DFT results

PBEsol predicts that TiPtSi2 (titanium platinum silicide) in Pmmm (remark: without LO-TO splitting) has a highest zone-center phonon frequency of 376 cm⁻¹.
PBE gives In3Cu5O4 in Pm a density of states within about 0.4 eV of the Fermi level of 0.116 states/eV per atom.
vdW-DF-cx predicts that Ti3MoS8 (titanium molybdenum sulfide) in P-6m2 has a formation energy of -1.3 eV per atom.
PBEsol predicts that ordered Ge0.5Si2.5N4 in R-3m ((0001)-plane biaxial strain: +0.75%) has a strain normal to the (0001) plane of -0.191 %.
PBE gives ordered Cd0.5Mg0.5S0.5Se0.5 in P3m1 a volume of 26 Å³ per atom.
PBEsol gives HfNb2WN4 (hafnium niobium tungsten nitride) in Pmm2 ((001)-plane biaxial strain: +1.5%) a lattice constant a of 3.001 Å, a lattice constant b of 5.644 Å, a lattice constant c of 5.061 Å, a density of 11.70 g/cm³, a mean distance to the nearest neighbour of 2.179 Å and a shortest distance from Nb to its first shell of neighbours of 2.181 Å.
revPBE predicts that a two-dimensional (2D) nanosheet of ordered Ge0.5Sn0.5Se2 (lattice fixed to that of ZrSnSe4) has an ionization potential of 5.7 eV.
MEAM (force field) predicts that MnCo3 in R-3m has a bulk modulus of 190 GPa.
LDA predicts that a two-dimensional (2D) nanosheet of ordered Sn0.5Ge0.5Te (under an in-plane biaxial strain of +4%) has a mean electron effective mass of 0.12 electron masses.
PBE gives marcasite-type ruthenium diantimonide ((001)-plane biaxial strain: +2.4%) a lowest optical phonon at the zone centre (negative if imaginary) of 83.15 cm⁻¹.
PBE predicts that intermetallic Ag4CuNiIn2 in Pmm2 has a density of 9.464 g/cm³, a mean distance to the nearest neighbour of 2.816 Å, a lattice constant a of 4.682 Å, a lattice constant b of 5.676 Å, a lattice constant c of 5.173 Å and a mean distance from the In site to its 12 nearest neighbours of 2.904 Å.
In experiments on SnO2 (P42/mnm), the volume is 11.91 Å³/atom (diffraction). SCAN predicts that rutile SnO2 in P42/mnm has a volume of 12 Å³ per atom.
PBEsol predicts that ordered NaTa0.5Nb0.5O3 in R3 has a mean electron effective mass of 0.61 electron masses.
PBEsol predicts that Pb2ZrTiO6 in P4/mmm has a formation energy of -2.4 eV per atom.
PBE gives HfWO4 in Pc (-2.25% biaxial strain in the (100) plane) a longest distance from Hf to its first shell of neighbours of 2.587 Å and a strain normal to the (100) plane of 2.340 %.
Experimentally, Fe (fcc, Fm-3m) has a saturation moment per atom of 2.5 μB (film, metastable fcc, epitaxial, high-spin, lattice constant 3.65 A). LDA (VWN) gives fcc Fe in Fm-3m (remark: not the ground state) a net magnetic moment of 0.0 μB per atom.
PBEsol predicts that SnSi3CGe3 in Amm2 (+2% uniaxial strain along [010]) has a calculated band gap of 0.0 eV.
LDA predicts that Y3Ga2Al3N8 in Pm has a mean electron effective mass of 0.25 electron masses.
PBEsol gives ordered LiCl0.5Br0.5 in P3m1 a lowest optical phonon at the zone centre (negative if imaginary) of 56.12 cm⁻¹.
In experiments on NbN (hexagonal epsilon-NbN, P63/mmc), the bulk modulus is 373.3 GPa (ceramic, 300 K, ultrasonic interferometry). PBE predicts that NbN in I41md has a bulk modulus of 313 GPa.
MACE-MPA-0 (machine-learned potential) predicts that CoMnO3 in R-3 (-1.6% biaxial strain in the (0001) plane) (remark: not the ground state) has a volume of 10 Å³ per atom.
In the lab, VO2 (P21/c) shows a formation enthalpy of -713.8 kJ/mol, or -2.466 eV/atom (298 K, Kubaschewski thermochemical tables). LDA gives B-phase vanadium(IV) oxide a formation energy of -2.8 eV per atom.
LDA predicts that a two-dimensional (2D) nanosheet of WAsBr (under an in-plane biaxial strain of -0.5%) (remark: doubtful) has a density of states within about 0.2 eV of the Fermi level of 0.225 states/eV per atom.
PBE+D3(BJ) gives 2H-WSSe in P63mc a density of 8.807 g/cm³, a mean distance to the nearest neighbour of 2.452 Å, a lattice constant a of 3.214 Å, a lattice constant c of 12.43 Å and a mean distance from the W site to its 6 nearest neighbours of 2.471 Å.